Simulation summary

With the Hubbard-I limit (on PBEsol, with multiplets scaled to measurement), we obtain for scheelite-type praseodymium(III) arsenate a valence of the f ion in the Hubbard-I limit of 3 and a valence-band-to-f charge-transfer energy in the Hubbard-I approximation of 5.8 eV.

Calculations on O5 Ti1 Tm2 (#62) with the Hubbard-I limit (on PBEsol, with multiplets scaled to measurement) yield a valence of the f ion in the Hubbard-I limit of 3 and a valence-band-to-f charge-transfer energy in the Hubbard-I approximation of 5.5 eV.

With the Hubbard-I limit (on PBEsol, with multiplets scaled to measurement), we obtain for perovskite-type EuRh3B a valence of the f ion in the Hubbard-I limit of 3 and a valence-band-to-f charge-transfer energy in the Hubbard-I approximation of 1.2 eV.

With the Hubbard-I limit (on PBEsol, with multiplets scaled to measurement), we obtain for Sm2MgPdO6 (P21/c) a valence of the f ion in the Hubbard-I limit of 3 and a valence-band-to-f charge-transfer energy in the Hubbard-I approximation of 4.0 eV.